GeS [R3m], -3% (0001) biaxial strain by DFT-PBEsol -> volume 18.6 Å³ per atom [experiment: unstrained GeS (Pnma): volume = 20.48 Å³/atom (diffraction)]
YNdO3 [P3m1], pressurized to 2 GPa by DFT-PBE -> volume 14.3 Å³ per atom
CaCu5-type LaNi5 [P6/mmm] by DFT-PBE -> volume 14.6 Å³ per atom [experiment: volume = 14.46 Å³/atom (diffraction)]
CsO [Immm], uniaxial [001] strain of +2% by DFT-PBEsol -> volume 25.7 Å³ per atom [experiment: unstrained CsO (Immm): volume = 26.11 Å³/atom (diffraction)]
ZrSiO4 [I-4m2] by DFT-PBEsol -> volume 11.4 Å³ per atom [experiment: ZrSiO4 (I41/amd): volume = 10.86 Å³/atom (diffraction)]
GaBPAs [P3m1], -1.6% (0001) biaxial strain by DFT-r2SCAN -> volume 16.4 Å³ per atom
Y2VN2O2 [P-6m2], pressurized to 2.5 GPa by MACE-MPA-0 (machine-learned potential) -> volume 13.4 Å³ per atom
LiFeP [P4/nmm] by PET-OMAD-S (machine-learned potential) -> volume 12.9 Å³ per atom
Mg2GeSiO6 [R3], -3.6% biaxial strain in the (0001) plane by MACE-MPA-0+D3(BJ) (machine-learned potential) -> volume 8.8 Å³ per atom
HgZnSSe [P3m1] by PET-MAD-S 1.6 (machine-learned potential) -> volume 24.3 Å³ per atom
HfZr3V2N6 [P-3m1] by DFT-PBE (remark: doubtful) -> volume 11.3 Å³ per atom
ZrWO5 [Pmn2_1], +1.2% (010) biaxial strain by PET-OMAD-S (machine-learned potential) -> volume 14.5 Å³ per atom
Cd2SeTe [P3m1], -1.5% (0001) biaxial strain by PET-MAD-S 1.6 (machine-learned potential) -> volume 31.5 Å³ per atom
Pb2FeSnO6 [P4/mmm] by MACE-MPA-0 (machine-learned potential) -> volume 13.4 Å³ per atom
Cs2IrCl6 [Fm-3m] by DFT-PBE -> volume 32.9 Å³ per atom
Ti2SeS [Imm2], -0.75% (100) biaxial strain by DFT-PBE -> volume 15.9 Å³ per atom